Simulation summary

Calculations on monoclinic Ni4B3 [C2/c] (+1% isotropic strain within the (100) plane) with GGA-PBE yield a distance from boron to the furthest atom in its first coordination sphere of 2.131 angstrom and a (100) out-of-plane strain of -0.702 %.
As measured, ZnS (sphalerite, F-43m) has a band gap of 3.6 eV. Calculations on trigonal ZnS (zinc sulfide) [P3m1] with GGA-PBE yield a computed Eg^dir of 2.020 eV.
As measured, SrSnO3 (orthorhombic, Pnma) at ambient pressure has a density of 6.56 g/cm³ (powder, X-ray density). With r²SCAN, we obtain for cubic strontium stannate [Pm-3m] (10 GPa) an a of 3.996 angstrom, a density of 6.620 g/cm^3, an average nearest-neighbor distance of 2.163 angstrom, a shortest Sr–X distance (X in the first shell) of 2.825 angstrom, a distance from strontium to the furthest atom in its first coordination sphere of 2.825 angstrom and a volumetric strain of -5.158 %.
Calculations on tetragonal YInN2 [P4/nmm] (+0.75% isotropic strain within the (001) plane) with GGA-PBE yield a strain energy of 1.167 meV/atom and an average in-plane normal stress (+ tensile, − compressive) of 1.775 GPa.
Measurements on MoS2 (P63/mmc) find a highest zone-centre phonon of 470 cm⁻¹ (300 K, infrared reflectivity). Calculations on 3R-MoS2 [R3m] with rev-vdW-DF2 (remark: without LO-TO splitting) yield a top zone-centre optical mode of 457 1/cm.
Calculations on rhombohedral Mg3ZnSn2O8 [R-3m] with r²SCAN+rVV10 yield a computed energy gap of 1.81 eV.
With SevenNet-l3i5 (machine-learned potential), we obtain for K2Na2OCl2 [I4/mmm] a formation energy of -1.52 eV atom⁻¹.
Calculations on orthorhombic Li3TaO4 (lithium orthotantalate) [Pmn21] (uniaxially strained by +1% along [001], zero transverse strain) with GGA-PBEsol yield a strain energy of 0.174 meV/atom and an axial stress under uniaxial loading (tensile positive) of 0.529 GPa.
With GGA-PBEsol, we obtain for Ca3Ag3As2P [P-62c] an energy per atom referenced to the P-62m atomic arrangement of -4.442 meV/atom.
With r²SCAN, we obtain for Co2Ni3Si10 [R-3m] (remark: doubtful: it includes the strain energy of another functional's geometry) a formation energy of -0.42 eV atom⁻¹.
Calculations on rhombohedral Ce2SrPbO6 [R3] (-3% isotropic strain within the (11-20) plane) with MACE-MPA-0 (machine-learned potential) yield a mean atomic volume of 16.2 A^3/atom.
With PBE+D3(BJ), we obtain for trigonal GePtS2Se2 [P3m1] (+3% isotropic strain within the (0001) plane) a strain energy of 16.52 meV/atom and an average in-plane normal stress (+ tensile, − compressive) of 4.383 GPa.
Measurements on unstrained ZrO2 (tetragonal, P42/nmc) find a band gap of 5.8 eV. Calculations on t-zirconia (+3.6% isotropic strain within the (001) plane) with GGA-PBEsol yield a computed energy gap of 3.28 eV.
With PET-OMat-S (machine-learned potential), we obtain for Hg8STe7 [Pmmm] a mean atomic volume of 28.4 A^3/atom.
With r²SCAN, we obtain for alpha-PbF2 [Pnma] (+1% biaxial strain in the (010) plane) a strain energy of 0.746 meV/atom and an average in-plane normal stress (+ tensile, − compressive) of 0.739 GPa.
Calculations on rhombohedral MgCdS2 [R3m] (+2% biaxial strain parallel to (0001), zero out-of-plane strain) with HSE06@PBE yield a computed Eg^dir of 2.784 eV.
Measurements on YNbO4 (M fergusonite (monoclinic), C2/c) find a highest zone-centre phonon of 832 cm⁻¹ (Raman-active modes only, Raman spectroscopy). Calculations on tetragonal YNbO4 (yttrium niobate) [I-4m2] with SevenNet-l3i5 (machine-learned potential) (remark: without LO-TO splitting) yield a top zone-centre optical mode of 662 1/cm.
With GGA-PBEsol, we obtain for trigonal CaSnMoO6 [P312] a lowest zone-centre optic mode frequency (negative when imaginary) of 45.23 1/cm, a one-third of the trace of the high-frequency dielectric tensor of 4.929, a long-wavelength refractive index n∞ averaged over polarisation directions of 2.220 and an optical anisotropy Δn (ne − no) of -0.409.
Calculations on cubic Li2CdPb [Fm-3m] with GGA-PBE (remark: doubtful: it includes the strain energy of another functional's geometry) yield a formation energy of -0.27 eV atom⁻¹.
With PET-OMAD-S (machine-learned potential), we obtain for L21 TiFe2Sn a lowest zone-centre optic mode frequency (negative when imaginary) of 231.4 1/cm.
Calculations on LaScNb2O8 [C2] with GGA-PBEsol (remark: doubtful: it includes the strain energy of another functional's geometry) yield a formation energy of -3.11 eV atom⁻¹.
With MACE-MPA-0 (machine-learned potential), we obtain for monoclinic ScIn4GaN6 [C2/m] (-0.8% isotropic strain within the (001) plane) a strain energy of 1.426 meV/atom and an average in-plane normal stress (+ tensile, − compressive) of -2.290 GPa.
Calculations on monoclinic ZrPtS4 [C2/m] (uniaxially strained by +1.6% along [001], zero transverse strain) with optB88-vdW yield a conduction-band effective mass of 0.40 mₑ.
With GGA-PBE, we obtain for orthorhombic RhTe2 (rhodium ditelluride) [Pnnm] (uniaxial strain ε = -0.5% along [010]) a strain energy of 0.230 meV/atom and an axial stress under uniaxial loading (tensile positive) of -0.571 GPa.